Calculated properties

Compound & Symmetry & Theory & Volume [A^3/atom] & measured \\
\hline
KSi2P3 & C2/c & PBE0 & 22.7 & volume = 22.44 Å³/atom (296 K, diffraction) \\
defect chalcopyrite HgGa$_2$Se$_4$ & I$\bar{4}$, no. 82 & hybrid DFT (HSE06) & 26.3 & - \\
Cs2AgInCl6 double perovskite & - & rVV10 & 29.3 & volume = 28.68 Å³/atom (213 K, diffraction) \\
BaY$_2$CuO$_5$ & Pnma, no. 62 & revPBE & 14.3 & volume = 13.65 Å³/atom (diffraction) \\